{"compound": "nickeline (nickel arsenide)", "system": "-1.5% biaxial strain in the (10-10) plane", "method": "DFT (r2SCAN)", "V/N [Å³ per atom]": 14, "measured": "unstrained NiAs (P63/mmc): volume = 14.07 Å³/atom (diffraction)"}
{"compound": "Cr3 Ni5", "space_group": "Cmmm", "method": "DFT-PBEsol", "remark": "doubtful", "V/N [Å³ per atom]": 11}
{"compound": "Ag5 La4 Zn1", "space_group": "Amm2", "method": "hybrid DFT (HSE06)", "density of states N(E) averaged over approximately EF ± 0.2 eV [states/eV per atom]": 0.623}
{"compound": "Mo8 Nb1 W2", "space_group": "C2/m", "system": "-2.4% biaxial strain in the (010) plane, other dimensions held", "method": "TM", "density of states N(E) averaged over approximately EF ± 0.4 eV [states/eV per atom]": 0.526}
{"compound": "Cd1 I2 O2 Sr2", "space_group": "C2/m", "method": "DFT-PBEsol", "frequency of the lowest Γ-point optical mode (negative values denote imaginary frequencies) [cm^-1]": 52.44, "orientationally averaged electronic relative permittivity εr,∞": 4.584, "directionally averaged long-wavelength refractive index": 2.141}
{"compound": "Ba2 Mn1 O4", "space_group": "I4/mmm", "method": "PBEsol+DMFT", "largest long-lived d-shell local moment in the paramagnetic state [μ_B]": 2.977, "maximum short-time (τ = 0) d-shell moment [μ_B]": 3.180}
{"compound": "MgZnV2O6", "space_group": "Amm2", "system": "spins up-up-down", "method": "PBEsol+U", "total magnetic moment per atom [Bohr magnetons per atom]": 0.1}
{"compound": "B-type yttria", "system": "at 5 GPa", "method": "DFT-PBEsol", "calculated bandgap energy [eV]": 4.1, "measured": "Y2O3 (Ia-3) at ambient pressure: band gap = 5.5 eV"}
{"compound": "ordered Sr₀.₅Ca₀.₅Cu₂O₃", "space_group": "P2₁/m", "method": "DFT-PBEsol", "V/N [Å³ per atom]": 13}
{"compound": "ordered Hf₀.₅Ti₀.₅Rh₃", "space_group": "P4/mmm", "system": "-1.2% biaxial strain in the (001) plane", "method": "hybrid DFT (HSE06)", "V/N [Å³ per atom]": 14}
{"compound": "Te2Se", "space_group": "P63mc", "system": "+3% uniaxial strain along [0001], other dimensions held", "method": "DFT (LDA)", "average electron effective mass [m_e]": 0.10}
{"compound": "C₂₂H₁₅Br₂O₆P", "space_group": "P1", "method": "r2SCAN+D3(BJ)", "calculated bandgap energy [eV]": 3.5}